Crystal, Space group, Case, experiment, Theory, Remark, Result
TaIrPtNi, I-4m2, -, -, GGA-PBEsol, -, orientation-averaged ρλ product 10.67 10⁻¹⁶ Ω m²; ab-plane ρ × λ 13.36 10⁻¹⁶ Ω m²; product of resistivity and electron mean free path along the c direction 7.613 10⁻¹⁶ Ω m²; ν (Hill average) 0.305; longitudinal sound velocity vl (polycrystalline) 5.061 km s⁻¹; S-wave velocity of the polycrystalline material 2.682 km s⁻¹
Pt₃Ag₂Cu, #164, -, -, MACE-MPA-0 (machine-learned potential), -, ΔEf -0.1 eV/atom
Ce₃YO, #221, at 0.5 GPa, -, r²SCAN, without LO-TO splitting, highest Γ-point phonon frequency 345 cm-1
CaPd₇, #225, -, -, r²SCAN, -, volume 16 A^3/atom
SeS₂, #5, [010] axis strained uniaxially by +1%, -, rev-vdW-DF2, doubtful: it relaxed to a cell whose proportions differ from the given one's by over 8%, "calculated direct gap Eg,dir 1.549 eV"
MgZn₂O₃, #139, at 4.5 GPa, "MgZn2O3 (alloy, P63mc): band gap = 3.99 eV (film, optical transmission)", DD-RSH-CAM, -, "calculated direct gap Eg,dir 5.810 eV"
FeNiP, #129, -, -, r²SCAN, -, theoretical density 7.093 g/cm3; mean nearest-neighbour (NN) spacing 2.196 Å; unit-cell parameter a 3.437 Å; c-axis length 5.766 Å; first-shell ⟨d⟩ at the Ni site 2.150 Å
Cs₄BaSr₃Bi₄, #121, -, -, HSE, -, ω_max(Γ) of the simulation cell 132.5 cm-1; alloy formation enthalpy from the P4/nmm parent compounds CsSrBi and CsBaBi 3.037 meV atom⁻¹
ZnPb₂Br₅Cl, #8, -, -, GGA-PBEsol, -, incompressibility 17 GPa
Ir6Cd3AlGa2, Cmmm, -, -, PET-OMat-S (machine-learned potential), -, S-wave velocity of the polycrystalline material 2.328 km s⁻¹; Debye temperature derived from elastic moduli 310.4 K
MgHg₂S₃, #156, -, -, GGA-PBEsol, -, incompressibility 59 GPa
CsPb₂F₅, #139, [100] axis strained uniaxially by +1.6%, -, r²SCAN, -, static k value 26
TaAgGe₂, #129, -, -, GGA-PBEsol, -, elastic constant C33 201.0 GPa; elastic constant C44 59.13 GPa; ν (Hill average) 0.321; longitudinal sound velocity vl (polycrystalline) 4.554 km s⁻¹; S-wave velocity of the polycrystalline material 2.340 km s⁻¹; Debye temperature derived from elastic moduli 307.3 K
K₃In₂I₅, #12, -, -, GGA-PBEsol, -, S-wave velocity of the polycrystalline material 1.254 km s⁻¹; Debye temperature derived from elastic moduli 120.4 K
Cd3Se2Te, P3m1, -, -, HSE, -, ΔEf -0.7 eV/atom
NiGaP, #216, -, -, r²SCAN, -, theoretical density 6.339 g/cm3; mean nearest-neighbour (NN) spacing 2.385 Å; unit-cell parameter a 5.507 Å; mean Ga-site bond distance (CN = 4) 2.385 Å
Hf₂Ta₃VC₆, #164, -, -, HISS+SOC, -, calculated energy band gap 0.0 eV
Mo₄S₂Se₅Te, #156, -, -, rVV10, -, elastic constant C44 10.57 GPa; ν (Hill average) 0.265
K₂CdBr₄, #12, -, -, vdW-DF2, -, conduction-band effective mass 0.35 m_0
FeZn, Pm-3m, -, -, WC+SOC, -, net spin moment 1.1 μB per atom
wurtzite BP, P63mc, "+2.25% biaxial strain in the (11-20) plane, other dimensions held", -, HSE, -, mean nearest-neighbour (NN) spacing 1.973 Å; minimum first-shell distance around P 1.973 Å; longest P–neighbour distance in the first coordination sphere 2.017 Å
10H-SiC, P3m1, -1% uniaxial strain along [0001], -, GGA-PBEsol, -, ΔE vs. the undeformed cell 1.743 meV atom⁻¹; applied uniaxial stress (σ > 0 for tension) -5.423 GPa
CaYPS, #160, -, -, r²SCAN, -, conduction-band effective mass 0.32 m_0
Pd2CuSn, I4/mmm, -4.5% biaxial strain in the (010) plane, -, WC, -, N(E) within ~0.2 eV of EF 0.332 states/eV per atom; mean carrier speed at the Fermi energy 9.254 10⁵ m/s
VZnSe₂, #115, -, -, MS-B86bl, -, calculated energy band gap 0.0 eV
alpha-Ti, P63/mmc, -0.5% uniaxial strain along [11-20], -, LDA, -, N(E) within ~0.2 eV of EF 1.219 states/eV per atom; mean carrier speed at the Fermi energy 2.564 10⁵ m/s; ΔE vs. the undeformed cell 0.154 meV atom⁻¹; applied uniaxial stress (σ > 0 for tension) -0.445 GPa
full-Heusler MnPd₂Sn, -, -, -, optB86b-vdW, -, ΔEf -0.4 eV/atom
MgZrPtAg, #216, -, -, HISS+SOC, -, N(E) within ~0.2 eV of EF 0.506 states/eV per atom; mean carrier speed at the Fermi energy 5.101 10⁵ m/s
GaAl₄As₂P₃, #119, -, -, r²SCAN, -, theoretical density 3.265 g/cm3; mean nearest-neighbour (NN) spacing 2.398 Å; unit-cell parameter a 3.929 Å; c-axis length 27.69 Å; mean P-site bond distance (CN = 4) 2.382 Å
TiRhCu₂, #139, -, -, GGA-PBEsol, "doubtful: differences from other cells or methods may come from unequal k-meshes, smearings or other settings", lowest optical-branch frequency at the BZ center (negative for an imaginary mode) 164.5 cm-1
FeSi, R-3m, -, "FeSi (P213): shear modulus = 116.5 GPa (ultrasonic interferometry with synchrotron X-rays), Young's modulus = 310 GPa", GGA-PBEsol, -, N(E) within ~0.4 eV of EF 0.509 states/eV per atom; VRH shear modulus G 124.5 GPa; Young's modulus (Voigt–Reuss–Hill average) 322.0 GPa; elastic constant C11 416.9 GPa; elastic constant C12 169.6 GPa; elastic constant C13 189.6 GPa
Ir₃In, #221, in the Pt₃In lattice, -, r²SCAN, without LO-TO splitting, highest Γ-point phonon frequency 179 cm-1